First-principles data

NbTaC₂ (P6̄m2), (112̄0) surface plane, 6.1-Å-thick slab
functional: DFT (PBEsol)
work function: 3.84 eV

marcasite FeS₂ (Pnnm)
functional: PET-OMAD-S (machine-learned potential)
volume: 13.0 Å³ per atom
observed: volume = 13.61 Å³/atom (diffraction)

Cd₃MgS₂Se₂ (Cm), (010) surface plane, 6.3-Å-thick slab
functional: PET-MAD-S 1.6 (machine-learned potential)
surface energy: 0.49 J/m²

WTa (Cmme), (010) surface plane, 4.6-Å-thick slab
functional: r2SCAN meta-GGA
mean distance to the nearest neighbour: 2.661 Å
distance between the film's outermost nuclei: 2.304 Å
shortest distance between two atoms: 2.571 Å

NbTaCN (R3m), neutral Ta(Nb), relative to the pure elements, supercell of 28 atoms
functional: DFT (PBEsol)
remark: doubtful: it includes the strain energy of another functional's geometry
defect formation energy: 0.04 eV

ZrS3, sheet
functional: DFT (PBEsol)
electron affinity: 4.94 eV

NiMo (P4/mmm), (101) surface plane, 12.8-Å-thick slab
functional: vdW-DF-cx
density of states within about 0.2 eV of the Fermi level: 1.004 states/eV per atom

V₂CaO₆ (C2/m), (110) surface plane, 13.7-Å-thick slab
functional: DFT (PBEsol)
electron affinity: 4.81 eV